Ni3Bi2S2 (C2/m): calculated and measured properties

Band gap: experiment: 0 eV (a metal, no gap) | calculated: PBE 0.00 eV; HSE06 with spin-orbit coupling 0.00 eV; r2SCAN+rVV10 0.00 eV; PBEsol 0.00 eV; r2SCAN 0.00 eV
Volume: experiment: 18.28 Å³/atom (diffraction) | calculated: SevenNet-0 (machine-learned potential) 18.49 Å³/atom; PBE 18.72 Å³/atom; r2SCAN+rVV10 18.02 Å³/atom; r2SCAN 18.4 Å³/atom